Within DFT-r2SCAN, polar orthorhombic (Pca21) ZrO2 with Ge on 6.25% of the cation sites ((001) film at 0% biaxial strain, one quasi-random Zr30Ge2O64 cell) (remark: not checked against measurements) is found to have a lattice constant a of 5.318 Å, a lattice constant b of 5.053 Å and a lattice constant c of 5.082 Å. When LaTl3 (Pm-3m) is measured, a = 4.799 Å (experimental value quoted from Havinga et al. 1970). Within RPBE, L12 LaTl3 in #221 is found to have a lattice constant a of 4.976 Å. Within DFT-r2SCAN, planar-constrained hexagonal h-GaN with 50% of the cations replaced by Y (zero external stress, random alloy modelled by one Ga24Y24N48 SQS) (remark: not checked against measurements) is found to have a lattice constant a of 3.670 Å and a lattice constant c of 4.871 Å. Sc-doped wurtzite GaN with Sc on 50% of cation sites ((0001) epitaxial film, 0% biaxial strain, alloy modeled by one Ga24Sc24N48 SQS) was studied in DFT (LDA) (remark: not checked against measurements), where its lattice constant a equals 3.358 Å and its lattice constant c equals 5.006 Å.